First-principles data

SrCu2O2 [I41/amd], Rh substituting for Cu, 1 in 12 by HSE06 hybrid DFT (remark: doubtful: the run may have ended in a false, metastable or unconverged electronic or spin state) => computed maximum gap around the Fermi energy 0.915 eV, computed ε(lowest unoccupied) − ε(highest occupied) 0.915 eV, net magnetic moment of the simulation cell (spin only) 0.000 μB, largest atomic spin magnetic moment 0.288 μB [experiment: undoped SrCu2O2 (I41/amd): band gap = 3.3 eV (298 K)]
Mg6AgAl intermetallic [I4/mmm, no. 139] by HSE06 hybrid DFT (remark: doubtful: it includes the strain energy of another functional's geometry) => formation enthalpy -0.02 eV atom⁻¹
B2 cesium hydride(110) slab, thickness t = 13.1 Å by r2SCAN meta-GGA (remark: doubtful: the cell, or its vacuum, may be too small for this result) => electron affinity (EA) 0.37 eV
aluminum tantalum niobium oxide Al2TaNbO8 [Cm, no. 8], neutral V_O defect (site 7 of 8), 36-atom supercell, elemental reference states by DFT-LDA (remark: doubtful: it includes the strain energy of another functional's geometry) => formation energy E_f 7.33 eV
Ga2Sn2Bi intermetallic [P4/mbm, no. 127], (100) surface plane, thickness t = 8.6 Å by HSE12s => near-Fermi-level density of states (DOS, window half-width ≈ 0.2 eV) 0.391 states/eV per atom
MnCo2Sn intermetallic [Fm-3m, no. 225], Nb_Sn defect, 1-in-8 replacement by DFT (PBEsol) => ΔE_sub -0.05 eV
lead hafnate (PbHfO3) [R-3, no. 148] by HSE12s => computed minimum direct energy gap 4.817 eV [experiment: PbHfO3 (perovskite, Pbam): band gap = 3.4 eV (optical measurement)]
Fe3RhCo2 intermetallic [P4/mmm, no. 123] by HSE06 hybrid DFT (remark: doubtful: it includes the strain energy of another functional's geometry) => formation enthalpy -0.45 eV atom⁻¹
Bi3AsTe3(010) slab [P21/m, no. 11], thickness t = 8.6 Å by r2SCAN meta-GGA => ionisation energy 4.77 eV
InSbS3Se [P1, no. 1] by r2SCAN meta-GGA => atomic volume 29.7 Å³ per atom
Pt4SSe7 [P3m1, no. 156], Rh_Pt defect (site 4 of 4), 1-in-12 replacement by r2SCAN+D3(BJ) => ΔE_sub -0.30 eV
potassium tritelluride (K2Te3) [Pnma, no. 62], Ba_K defect, 1-in-16 replacement by r2SCAN meta-GGA => a 16.25 Å, unit-cell parameter b 10.10 Å, lattice parameter c 4.749 Å, mean dopant-site bond length (CN = 8) 3.626 Å, per-atom volume change ΔV/V_0 0.353 %
HfTiW14 intermetallic [Cmmm, no. 65], neutral V_W defect (site 3 of 6), 32-atom supercell, elemental reference states by DFT (PBEsol) => formation energy E_f 3.33 eV
NbCr intermetallic [Pm-3m, no. 221], (110) surface plane, thickness t = 6.5 Å by HSE06 hybrid DFT => near-Fermi-level density of states (DOS, window half-width ≈ 0.2 eV) 0.541 states/eV per atom, spin polarisation in the vicinity of the Fermi level -44.41 %, largest atomic spin magnetic moment 3.199 μB
magnesium scandium oxide MgSc2O [R3m, no. 160], (11-20) surface plane, thickness t = 4.8 Å by DFT (PBEsol) => near-Fermi-level density of states (DOS, window half-width ≈ 0.2 eV) 1.191 states/eV per atom
K4CdBi2 intermetallic [R-3m, no. 166], (11-20) surface plane, thickness t = 15.2 Å by HSE06 hybrid DFT => computed energy band gap 0.60 eV